DFT results

compound	space group	system	method	result	experiment
TiWB3	Cmcm	-	DFT-PBEsol	mass per unit volume 9.515 g/cm3; average nearest-neighbor distance 1.997 Å; lattice constant a 3.191 Å; unit-cell edge length b 18.96 Å; unit-cell parameter c 3.047 Å; ⟨dNN⟩ (W site, 12-fold coordination) 2.394 Å	-
Ge3 La2 Si3 Zn1	Amm2	-	revPBE	average volume per atom 22 Å³/atom	-
spinel CdIn2S4	-	-	DFT (LDA)	average volume per atom 22 Å³/atom	volume = 22.48 Å³/atom (diffraction)
O4 Ti1 Zr1	P2/c	(010) biaxial strain, ε = -1%	DFT-PBEsol	strain energy Es 1.603 meV/atom; average in-plane stress (tensile positive) -1.860 GPa	-